Al2Pt2Ca [P4/nmm]
functional: r2SCAN+rVV10
magnetic moment: 0.00 μB per atom

gersdorffite-P213 (nickel arsenide sulfide)
functional: DFT-r2SCAN
magnetic moment: 0.06 μB per atom

KB3N3F [P-6]
functional: DFT-r2SCAN
volume: 13.1 Å³ per atom

PbRuK2H6 [Fm-3m]
functional: r2SCAN+rVV10
magnetic moment: 0.00 μB per atom

SbAsF6 [Fdd2]
functional: DFT-r2SCAN
volume: 16.8 Å³ per atom

RbCdF3 [Cmmm]
functional: DFT-r2SCAN
formation energy: -2.68 eV per atom

β-hafnium molybdate [C2/c]
functional: r2SCAN, of the electrons alone, at long wavelengths
refractive index: 2.115
birefringence: 0.065

La3Th5P8 [R-3m]
functional: PBEsol, quasi-harmonic to first order
mean linear thermal expansion at 300 K by PBEsol: 6.7 10⁻⁶/K
mean linear thermal expansion from 300 to 1000 K by PBEsol: 7.2 10⁻⁶/K
mean Grüneisen parameter at 300 K by PBEsol: 1.34
thermal pressure coefficient at 300 K by PBEsol: 2.08 MPa/K

ZrLaNaO4 [Pnma]
functional: r2SCAN, of the electrons alone, at long wavelengths
refractive index: 2.007
birefringence: 0.090

TbRhO3 [Pnma]
functional: DFT-r2SCAN
bulk modulus: 209 GPa

Tl2SrCl4 [I4/mmm], gap: HSE06, wavelength: 589, thickness: 500
functional: an independent-particle absorption spectrum (r2SCAN+rVV10, shifted to HSE06's gap)
calculated height of the onset of absorption above the band gap: 0.45 eV
spread of the onset of absorption between polarisations: 0.34 eV
absorption coefficient at 589 nm: 0.00 per μm
limiting solar efficiency of a film 500 nm thick: 0.0 %
refractive index at 589 nm: 2.06
birefringence at 589 nm: 0.024

BaScO2(OH) [Pmc21]
functional: DFT-r2SCAN
formation energy: -2.85 eV per atom

BaIr2P2 [I4/mmm]
functional: DFT-r2SCAN
volume: 20.0 Å³ per atom
experiment: volume = 19.58 Å³/atom (diffraction)

WNbO2F6 [Cm]
functional: r2SCAN+rVV10
magnetic moment: 0.00 μB per atom

Y5Ge3 [P63/mcm]
functional: DFT-PBE
calculated band gap: 0.00 eV
experiment: band gap = 0 eV (metallic, no gap)

Eu2SnCl6 [P-62m]
functional: DFT-r2SCAN
remark: the magnetic order is undecided
magnetic moment: 1.56 μB per atom